Mn₃PtPdNi₇ [#47]
functional: DFT (LDA)
density of states N(E) averaged over approximately E_F ± 0.4 eV: 1.224 states/eV per atom
spin polarization around the Fermi energy: 21.62 %
maximum local spin moment: 3.084 μ_B

H₄PbNCl₃ [#146]
functional: r²SCAN+rVV10
directionally averaged hole effective mass (harmonic mean): 0.435 m_0
Hill-averaged shear modulus G_H: 6.14 GPa
Young's modulus (Voigt–Reuss–Hill average): 17.21 GPa
C11: 34.51 GPa
C12: 26.91 GPa

In₂Ga₂SSe₃ [#6], (001) in-plane biaxial strain of -3.6%
functional: vdW-DF-C09
directionally averaged hole effective mass (harmonic mean): 0.369 m_0

1T-Sc₂CCl₂
functional: r²SCAN+D3(BJ)
directionally averaged hole effective mass (harmonic mean): 1.022 m_0

Pb₄SrTe₅ [#166], (0001) in-plane biaxial strain of +0.8%
functional: PET-OMat-S (machine-learned potential)
strain energy E_s: 0.652 meV per atom
average in-plane normal stress (+ tensile, − compressive): 0.357 GPa

BaNiSn₃ [#107]
functional: TM
remark: doubtful: it includes the strain energy of another functional's geometry
formation energy from the elements: -0.59 eV per atom

ThSeF2 [Pmmn]
functional: DFT-HSE06
electron band mass: 1.37 m_0

wurtzite mercury sulfide [#186]
functional: rev-vdW-DF2
volume per atom: 26.4 Å³ per atom
lab value: HgS (F-43m): volume 25.05 Å³/atom (diffraction)

TiRu₆Al [#25]
functional: DFT-PBEsol
ρ: 10.37 g/cc
mean nearest-neighbour distance: 2.595 Å
lattice constant a: 4.288 Å
b-axis length: 5.373 Å
c lattice constant: 4.736 Å
avg. NN distance at the Ru site (12 neighbors): 2.683 Å

Al₆P₄SbAs [#21]
functional: DFT-r2SCAN
remark: doubtful
electron band mass: 0.32 m_0

Mg₃Al₃Si₂TaO₁₄ [#150]
functional: DFT-r2SCAN
volume per atom: 10.6 Å³ per atom

Ca2MnS3 [P-3m1]
functional: MACE-MPA-0 (machine-learned potential)
remark: not the ground state
lowest ω_opt(Γ) (< 0 if imaginary): 73.34 cm^-1

Rb₂O (rubidium oxide) [#166]
functional: DFT-PBEsol
lattice constant a: 4.171 Å
c lattice constant: 37.72 Å
ρ: 3.278 g/cc
mean nearest-neighbour distance: 2.727 Å
lab value: Rb2O (fluorite, Fm-3m): density 4.05 g/cm³ (X-ray)

Mg₂VO₃ [#71]
functional: PBEsol+DMFT
highest long-lived on-site d-electron moment in the paramagnetic (PM) phase: 2.908 μ_B
max. d-shell μ_inst: 2.983 μ_B

Zn₅In₂Se₈ [#119]
functional: DFT-HSE06
calculated band gap: 1.91 eV

Ba₂TiOS₃ [#71], at the lattice parameters of Ba₂HfOS₃
functional: HSEsol
calculated band gap: 1.72 eV

C₅₂H₆₂Si₂ [#2], at a pressure of 1.5 GPa
functional: HSE06+D3(BJ)
calculated band gap: 0.82 eV

Nb₂Pd₂GeSi [#26]
functional: r²SCAN+D3(BJ)-ATM
remark: doubtful: it includes the strain energy of another functional's geometry
formation energy from the elements: -0.64 eV per atom

Ti₆ZnBi₂ [#189]
functional: SevenNet-0 (machine-learned potential)
volume per atom: 19.0 Å³ per atom

AgCrP₂S₆ (silver chromium thiophosphate) [#13], -1.2% strain applied along the [001] axis
functional: r²SCAN+rVV10
remark: not the ground state
lattice constant a: 6.757 Å
b-axis length: 10.61 Å
c lattice constant: 5.843 Å
ρ: 3.411 g/cc
mean nearest-neighbour distance: 2.120 Å
min. Cr–1NN distance: 2.412 Å
lab value: AgCrP2S6 (P2/c): a = 6.745, b = 10.632 Å (powder, X-ray diffraction, on the paper's own axes)

Ti4Ir2Si3Ge [Amm2]
functional: DFT-r2SCAN
lattice constant a: 3.920 Å
b-axis length: 8.728 Å
c lattice constant: 8.660 Å
ρ: 8.214 g/cc
mean nearest-neighbour distance: 2.461 Å

NaBeSb [#129]
functional: TASK
electron band mass: 0.30 m_0

InGaSb₂ [#160]
functional: DFT-PBEsol
volume per atom: 31.6 Å³ per atom

NiW8 [I4/mmm]
functional: DFT-PBEsol
volume per atom: 15.2 Å³ per atom

CsRbCd₂SbAs [#44]
functional: DFT-PBEsol
calculated band gap: 0.00 eV

EuMg₂AgSi [#107]
functional: PBEsol+SOC
net spin moment: 1.37 μ_B/atom

WPb3S4Se4 [R3m]
functional: DFT-PBEsol
onset of the high-absorption region (α ≥ 10/μm): 0.676 eV
reflectivity R(λ = 589 nm): 38.26 %
RI at 589 nm: 3.146
extinction coefficient k at 589 nm: 1.787
RI at 193 nm: 1.340
extinction coefficient k at 193 nm: 1.924

Cd₅S₃SeTe [#160]
functional: DFT-HSE06
density of states N(E) averaged over approximately E_F ± 0.2 eV: 0.086 states/eV per atom

LiYbSe₂ [#166]
functional: HSEsol
remark: 4f levels left out
calculated minimum vertical band gap: 3.739 eV
directionally averaged hole effective mass (harmonic mean): 0.602 m_0

Bi2O2ClBr, sheet
functional: SevenNet-l3i5+D3(BJ) (machine-learned potential)
remark: without LO-TO splitting
top zone-centre optical mode: 530 cm^-1

C₅N₄ [#161], +2.25% [11̄00]/[112̄0] shear strain
functional: SCAN+rVV10
remark: doubtful: the result may owe much to the strain of another method's geometry
electron band mass: 2.63 m_0

WSe₂ (tungsten diselenide) [#11]
functional: DFT (LDA)
remark: doubtful
density of states N(E) averaged over approximately E_F ± 0.2 eV: 0.185 states/eV per atom